DFT results

DFT (PBE) gives ZnGeTeO₆ (space group #149) a computed Eg (direct) of 1.80 eV.
r²SCAN+rVV10 predicts that NaLiCl2 (space group I41/amd) has a computed energy band gap of 6.43 eV.
hybrid DFT (HSE06) gives Rb₄MgZnO₄ (rubidium magnesium zinc oxide) (space group #23) a computed energy band gap of 3.75 eV.
DFT (r2SCAN) predicts that Y2MgGa2 (space group P4/mbm) has a T_vis (daylight, 10 nm thick film) of 30 %.
hybrid DFT (HSE06) gives KTaN₂ (potassium tantalum nitride) (space group #8) a computed energy band gap of 2.60 eV. In experiments on KTaN2 (Pbca), the band gap is 2.5 eV (powder, diffuse reflectance).
DFT (r2SCAN) gives LiSnP (space group P3m1) a net magnetic moment μ of 0.00 μB/atom.
DFT (r2SCAN) predicts that Li₂CuGe (lithium copper germanide) (space group #225) has a total solar absorptance of a smooth, flat surface of 29 %, a Q_LSP (−ε′/ε″) at 633 nm of 0.34, a reflectance at 633 nm of 55 %, a T_vis (daylight, 10 nm thick film) of 29 %, a difference in %R between polarizations (λ = 633 nm) of 0 points and a principal plasma energy ratio ħω_p,mid/ħω_p,max of 1.
r²SCAN+rVV10 gives BaHo2S4 (space group Pnma) a theoretical density of 5.63 g cm⁻³ and a signed distance to the hull of all other phases (positive above) of -76 meV per atom. Experimentally, it has a density of 5.5 g/cm³ (CaFe2O4 type, X-ray density).
r²SCAN+rVV10 predicts that perovskite CuKF₃ (space group #140) has an incompressibility of 70 GPa.
DFT (r2SCAN) predicts that Na3BO3 (space group Pnma) has a formation enthalpy of -2.14 eV atom⁻¹.
anisotropic Eliashberg theory in PBEsol gives the Li-Co-Ga compound LiCoGa₂ (space group #225) a Tc obtained by solving the anisotropic Eliashberg equations of 0.4 K.
DFT (r2SCAN) gives Mg₅Na₄Se₅Cl₄ (space group #139) (remark: without LO-TO splitting) a top zone-centre optical mode of 292 1/cm.